Simulation summary

Crystal & Space group & Case & experimental value & Functional & Remark & Formation energy [eV/atom] \\
\hline
In4HgP4Te & R3m & - & - & PET-OMat-S (machine-learned potential) & - & -0.2 \\
ZrCo3Ge2Si2 & Pm & - & - & AM05 & doubtful: it includes the strain energy of another functional's geometry & -0.4 \\
Cu2AgPO4 & I-42m & - & - & r²SCAN & - & -1.3 \\
ZnCdSn2Se4 & I-42m & - & - & GGA-PBEsol & - & -0.3 \\
CuAlCaS3 & Cmcm & - & - & r²SCAN & - & -1.3 \\
TiAu2K2Te4 & C222 & - & - & PET-MAD-S 1.6 (machine-learned potential) & - & -0.8 \\
CaCuSb2 & P4/nmm & - & - & GGA-PBEsol & - & -0.5 \\
ScHfZr2N4 & P2/m & - & - & vdW-DF3-opt1 & - & -2.1 \\
RhRuTi4 & P4/mmm & - & - & AM05 & - & -0.6 \\
Hf2RhAu3 & P4mm & - & - & optB86b-vdW & - & -0.7 \\
RbTaBr6 & R-3m & - & - & LDA & doubtful: it includes the strain energy of another functional's geometry & -1.4 \\
CoCaNaH6 & F-43m & - & - & SCAN & - & -0.5 \\
TiNb2Se6 & C2/m & - & - & r2SCAN+D3(BJ) & - & -1.1 \\
Zn2SnPb2Se5 & I4mm & - & - & GGA-PBEsol & - & -0.4 \\
MoZrSi2C4 & P3m1 & P3m1 ordering, 30% unlike pairs & - & PET-MAD-S 1.6 (machine-learned potential) & - & 0.0 \\
TaHf2Si2 & P4/mbm & - & - & PET-OMat-S (machine-learned potential) & - & -0.8 \\
NiTaSi2 & Cmcm & - & - & GGA-PBEsol & doubtful: it relaxed to a cell whose proportions differ from the given one's by over 8% & -0.4 \\
GeZrO3 & R3m & - & - & HSE06 & doubtful: two programs disagree under PBEsol & -2.5 \\
Ag2PdF3Br & Amm2 & - & - & GGA-PBEsol & - & -0.8 \\
Ba3Si4 & Immm & - & Ba3Si4 (P42/mnm): formation enthalpy = -354.9 kJ/mol (powder, Knudsen effusion vapour pressures) & GGA-PBEsol & - & -0.5 \\
Ni3PtY4 & I4/mmm & - & - & SevenNet-l3i5 (machine-learned potential) & - & -0.6 \\
CuRu3 & Pmm2 & - & - & GGA-PBEsol & - & 0.2 \\
Ag4B4TeSSe6 & P1 & - & - & PET-OMAD-S (machine-learned potential) & - & -0.1 \\
ZnAt2 & P63mc & - & - & r2SCAN+rVV10 & - & -0.6 \\
TaTiPt2 & P4/mmm & - & - & GGA-PBEsol & - & -0.7 \\
Ga2CuLiSe2S2 & C2 & - & - & GGA-PBEsol & - & -0.7 \\
CoAsO4 & C2/m & - & - & GGA-PBEsol & doubtful: it includes the strain energy of another functional's geometry & -1.1 \\
LiO8 & Cm & - & - & LAK & doubtful: it includes the strain energy of another functional's geometry & -0.2 \\
Pt2V2Se5Te3 & P3m1 & - & - & r2SCAN+rVV10 & - & -0.5 \\
Bi5Zr3In & P6/mmm & - & - & PET-OMat-S (machine-learned potential) & - & -0.1 \\
AlZnCu4 & C2/m & - & - & PBEsol+D3(BJ) & doubtful: it includes the strain energy of another functional's geometry & -0.1 \\
Cd5MnPt6 & Immm & - & - & HSE06 & - & -0.5 \\